At the PBEsol level, Ga3AlAs4 (Pm) (-2% biaxial strain in the (001) plane) shows a calculated smallest direct gap of 0.733 eV. Experiment gives Ga0.75Al0.25As (alloy, F-43m) a band gap of 1.81 eV (film, 300 K, direct, reflectivity).
At the PBE+D3(BJ) level, Cd2PI (R3m) (under biaxial strain of +0.75% in the (0001) plane) (remark: without LO-TO splitting) shows a highest zone-center phonon frequency of 300 cm-1.
At the EAM (force field) level, WAg (Cmmm) shows a volume of 17.0 Å³/atom.
According to PBEsol, W3MoO8 (P-6m2) (remark: doubtful: the gap is so narrow that the bands may be inverted) has a mean electron effective mass of 0.66 m_e.
At the r2SCAN level, SnGe (F-43m) shows a density of 5.525 g/cm³, a mean distance to the nearest neighbour of 2.653 Å, a lattice constant a of 6.127 Å and a shortest distance from Sn to another atom of 2.653 Å.
According to PBE+rVV10L, Sr2AlNbO6 (strontium aluminum niobate) (P4/mmm) (remark: doubtful) has a hole mass (harmonic mean over directions) of 1.257 m_e.
According to PBE+D3(BJ), AgInBi (Imm2) (under uniaxial strain of -2% in the [010] direction) has a volume of 24.3 Å³/atom.
At the HSE06@PBE level, Sn2GeTe3 (P-3m1) shows a calculated smallest direct gap of 0.358 eV.
According to WC, LiPdAl2 (Fm-3m) has a volume of 14.1 Å³/atom. When LiPdAl2 (Fm-3m) is measured, the volume is 13.81 Å³/atom (diffraction).
At the HSE03 level, Cd4SeTe3 (P-4m2) (at the lattice parameters of Hg4SeTe3) shows a calculated band gap of 1.24 eV.
At the MACE-MPA-0 (machine-learned potential) level, KLuAlTaO6 (P4mm) shows a volume of 11.8 Å³/atom.
According to MACE-MPA-0 (machine-learned potential), Mg4ZrSnO8 (F-43m) has a bulk modulus of 136 GPa.